Simulation summary

## monoclinic Cu2PbSeS2 (Cc)
GGA-PBEsol results
DOS near EF (about ±0.4 eV): 0.570 states/eV per atom
G_VRH: 18.15 GPa
Hill-averaged Young's modulus: 49.95 GPa
Poisson's ratio (Hill): 0.376
isotropic aggregate VP: 3.863 km/s
transverse wave speed cT in a polycrystalline solid: 1.724 km/s

## monoclinic Sr2ZnN2O8 (C2/m)
AM05 results
conduction-band effective mass: 0.61 m_e

## R-Nb2O5 (C2/m), -2% biaxial strain in the (010) plane
MACE-MPA-0+D3(BJ) (machine-learned potential) results
V/N: 14.2 A^3/atom
experiment: unstrained Nb2O5 (C2/m): volume = 14.64 Å³/atom (diffraction)

## Y2Se3 (P-3m1), +0.75% shear strain between [1-100] and [0001]
HSE06 hybrid DFT results
computed Eg (direct): 2.311 eV
orientationally averaged effective hole mass (harmonic average): 0.288 m_e
median optical transition energy: 5.218 eV

## 5H-BaCrO3, lattice parameters set to BaVO3 values
OFR2 results
net spin moment: 0.40 μB/atom

## trigonal Mg2HgCdSe4 (P3m1)
r2SCAN meta-GGA results
V/N: 27.7 A^3/atom

## HgSbP (R3m)
GGA-PBEsol results
density: 7.922 g/cm^3
average nearest-neighbor distance: 2.765 Å
lattice constant a: 3.751 Å
cell parameter along the c axis: 18.23 Å
mean Sb-site bond distance (CN = 3): 2.616 Å

## triclinic PdPtNi2Si4 (P1), P1 site ordering, fraction of unlike pairs = 67%
LAK results
remark: doubtful: it includes the strain energy of another functional's geometry
formation energy per atom: -0.38 eV/atom

## rhombohedral ordered Sn0.5Si1.5O3 (R3)
HSE06 hybrid DFT results
remark: doubtful: it includes the strain energy of another functional's geometry
formation energy per atom: -1.74 eV/atom

## orthorhombic WO2 (Pbcn)
r2SCAN meta-GGA results
V/N: 11.0 A^3/atom
experiment: WO2 (P21/c): volume = 11.09 Å³/atom (diffraction)

## monoclinic SnSi3C2Ge2 (Cm)
r2SCAN meta-GGA results
lattice constant a: 11.30 Å
b-axis length: 3.173 Å
cell parameter along the c axis: 7.245 Å
density: 4.810 g/cm^3
average nearest-neighbor distance: 2.077 Å
conventional unit-cell parameter β: 98.29 degrees

## tetragonal BaFe2Se4 (I4/m)
r²SCAN+rVV10 results
remark: not the ground state
DOS near EF (about ±0.2 eV): 0.373 states/eV per atom
DOS spin polarization near EF: 82.80 %
highest spin magnetic moment among all atomic sites: 2.644 μB
experiment: ordered moment = 2.09 μB (for Fe, 2 K, neutron powder diffraction)

## tetragonal LaAg2Ga2 (I4/mmm)
PET-MAD-S 1.6 (machine-learned potential) results
formation energy per atom: -0.50 eV/atom

## Ti6In2N (P-3m1)
PET-OMat-S (machine-learned potential) results
remark: without LO-TO splitting
highest Γ-point phonon frequency: 547 cm-1

## Fe5Si (P4/mmm)
GGA-PBEsol results
remark: doubtful: it relaxed to a cell whose proportions differ from the given one's by over 8%
net spin moment: 1.48 μB/atom

## C6H8O5 (P2/c), at 3 GPa
RS-DDH results
computed Eg (direct): 5.662 eV

## NbW2S6 (Cm)
rev-vdW-DF2 results
formation energy per atom: -1.05 eV/atom

## tetragonal SrCuSBr (P4/nmm)
r2SCAN meta-GGA results
formation energy per atom: -1.38 eV/atom

## C4H20B4Cl2N2O6 (P-1), at 3 GPa
MACE-MPA-0+D3(BJ) (machine-learned potential) results
bulk modulus: 31 GPa

## rhombohedral LiVSe2 (R3m)
mBJ results
orientationally averaged effective hole mass (harmonic average): 1.466 m_e

## orthorhombic RuAuCu4 (Pmmm)
r2SCAN meta-GGA results
formation energy per atom: 0.15 eV/atom

## tetragonal Zn7STe6 (I-4m2)
r2SCAN meta-GGA results
density: 5.489 g/cm^3
average nearest-neighbor distance: 2.590 Å
lattice constant a: 4.260 Å
cell parameter along the c axis: 41.85 Å
mean Zn-site bond distance (CN = 4): 2.605 Å

## monoclinic ScBi2AlGaN5 (Cm), lattice parameters set to ScIn2AlGaN5 values
GGA-PBEsol results
DOS near EF (about ±0.2 eV): 0.104 states/eV per atom

## NbSe (P4/nmm)
LDA (VWN) results
remark: doubtful
Fermi-surface average of vF: 3.501 10⁵ m/s

## tetragonal Cd4MnSe4Te (I-4)
r2SCAN meta-GGA results
θD^el: 181.4 K

## tetragonal RhSn2 (I4/mcm), under biaxial strain of -1% in the (110) plane
BLYP results
computed VBM–CBM gap: 0.00 eV
experiment: unstrained RhSn2 (C16, I4/mcm): band gap = 0 eV (a metal, no gap)

## trigonal Mn2MoS4Se2 (P3m1)
WC results
net spin moment: 0.25 μB/atom

## SnB2VO6 (R-3), -0.8% uniaxial strain along [0001]
r2SCAN meta-GGA results
V/N: 10.8 A^3/atom

## monoclinic Cu2MoO4 (C2/c)
r2SCAN meta-GGA results
conduction-band effective mass: 0.90 m_e

## monoclinic PbGe4S2Te3 (Cm)
GGA-PBEsol results
mean Pb-site bond distance (CN = 6): 3.064 Å

## monoclinic Hf2PtSe3Te3 (Cm), uniaxial strain ∥ [100]: +0.8%
r²SCAN+D3(BJ) results
computed Eg (direct): 0.624 eV

## orthorhombic Mg3MnO4 (Pmmm), under biaxial strain of +0.8% in the (010) plane
DFT-LDA results
computed VBM–CBM gap: 1.26 eV